Computed values

We ran DFT-r2SCAN on AgMn2Hf3 (space group P4/mmm, No. 123) and found that its volume is 16.9 Å³ per atom.
We ran PET-MAD-S 1.6 (machine-learned potential) on Mg2PbZnTe4 (space group Pm) (+0.5% uniaxial strain along [100]) and found that its volume is 34.4 Å³ per atom.
We ran DFT (LDA) on carbon disulfide (CS2) (space group Cmce, No. 64) (pressure: 4 GPa) and found that its volume is 17.7 Å³ per atom.
We ran PET-MAD-S 1.6+D3(BJ) (machine-learned potential) on C10H8N6 (space group P21/c) and found that its volume is 9.9 Å³ per atom. As measured, it has a volume of 10.30 Å³/atom (288 K, diffraction).
We ran DFT-PBEsol on calcium orthostannate (Ca2SnO4) (space group Pbam, No. 55) (+3% (001) biaxial strain) and found that its volume is 13.5 Å³ per atom. When unstrained Ca2SnO4 (Pbam) is measured, the volume is 13.02 Å³/atom (diffraction).
When C8H10N14O4 (space group P-1) (+2% biaxial strain in the (001) plane) is calculated with rVV10, the volume is 9.9 Å³ per atom. In experiments on unstrained C8H10N14O4 (P-1), the volume is 9.96 Å³/atom (150 K, diffraction).
We ran DFT-PBEsol on CdPb4Te5 (space group I4/mmm, No. 139) (-1% (001) biaxial strain) and found that its volume is 31.6 Å³ per atom.
We ran MS1 on Bi2SrO6 (space group P-31m, No. 162) and found that its volume is 16.5 Å³ per atom. As measured, Bi2SrO6 (P-31m) has a volume of 15.77 Å³/atom (diffraction).
When beta-lead(II) oxide (pressure: 2 GPa) is calculated with r2SCAN+rVV10, the volume is 18.1 Å³ per atom. In experiments on PbO (Pbcm) at ambient pressure, the volume is 19.22 Å³/atom (diffraction).
When Ni9Co2Fe (space group P4/mmm, No. 123) is calculated with EAM (force field), the volume is 11.0 Å³ per atom.
When Zn4MgSTe4 (space group I-4m2, No. 119) is calculated with DFT-PBEsol, the volume is 27.0 Å³ per atom.
When Pt2Mo2NbSi6 (space group Cm, No. 8) is calculated with DFT-PBEsol, the volume is 14.3 Å³ per atom.